First-principles data

Q: What does BEEF-vdW give for S3 Se2 Te1 Zr3 (Cm) (remark: doubtful: the gap is so narrow that the bands may be crossed or inverted)?
A: The theoretical lowest direct bandgap is 0.267 eV.

Task: estimate the MS0 result for LiVOsSn (F-43m).
Answer: enthalpy of formation -0.28 eV atom⁻¹

Q: What does HSE06 give for beta′-MoO3 (P21/c) (at 3 GPa)?
A: The theoretical band gap is 3.06 eV.
As measured, MoO3 (orthorhombic alpha-MoO3, Pnma) at ambient pressure has a band gap of 3.2 eV.

Q: What does r²SCAN+D3(BJ) give for C$_{2}$H$_{5}$Cl (P2$_{1}$/c) (remark: doubtful)?
A: The minimum optical phonon frequency ω$_{min}$ at the Γ point (imaginary modes negative) is 16.58 cm⁻¹.

Q: What does MACE-MPA-0 (machine-learned potential) give for O'3-NaNiO$_{2}$?
A: The atomic volume is 10.3 A^3/atom.
In the lab, it shows a volume of 9.98 Å³/atom (diffraction).

Q: What does r2SCAN give for Ni2BC (Cc)?
A: The density of states within about 0.4 eV of the Fermi energy is 0.443 states/eV per atom and the energy relative to the ordered Amm2 structure is 25.40 meV atom⁻¹.

Task: estimate the PET-OMat-S (machine-learned potential) result for Co2 Ir1 Ni8 (C2/m) (remark: without LO-TO splitting).
Answer: highest-frequency Γ mode without LO–TO splitting 264 cm⁻¹

Task: estimate the mBEEF result for Ir5 Mo1 Nb1 Ru1 (Pmm2) (remark: doubtful: it includes the strain energy of another functional's geometry).
Answer: enthalpy of formation -0.45 eV atom⁻¹